monoclinic CH5NS2 (space group No. 7), 4 GPa | BEEF-vdW | atomic volume: 11.4 Å^3/atom
Zr3Nb3Ir2 (space group Pmm2) | r2SCAN | atomic volume: 18.3 Å^3/atom
BaBiF6 (space group R-3m), at 4 GPa | optB88-vdW | atomic volume: 15.6 Å^3/atom
hexagonal epsilon-niobium(III) nitride | PBEsol | atomic volume: 10.6 Å^3/atom [observed: NbN (Fm-3m): volume = 10.50 Å³/atom (diffraction)]
orthorhombic WIr5 (space group No. 38), (100) in-plane biaxial strain of +2.4% | PBEsol | atomic volume: 14.8 Å^3/atom
orthorhombic C3H5N3O8 (space group No. 36) | LDA | atomic volume: 9.2 Å^3/atom [observed: volume = 10.48 Å³/atom (293 K, diffraction)]
trigonal Ti2Sn3S6Se4 (space group No. 156) | PET-OMat-S+D3(BJ) (machine-learned potential) | atomic volume: 22.1 Å^3/atom
t-elemental selenium | SCAN+rVV10 (remark: doubtful: it relaxed to a cell whose proportions differ from the given one's by over 8%) | atomic volume: 26.9 Å^3/atom [observed: volume = 27.10 Å³/atom (diffraction)]
rhombohedral Al7PN2Sb4 (space group No. 160) | r2SCAN | atomic volume: 22.2 Å^3/atom
trigonal TaMo2Se4Te2 (space group No. 156) | SCAN+rVV10 | atomic volume: 22.9 Å^3/atom
tetragonal HfTiPd6 (space group No. 123) | PBEsol | atomic volume: 15.0 Å^3/atom
orthorhombic Zr3FeCu (space group No. 69) | PBEsol | atomic volume: 17.9 Å^3/atom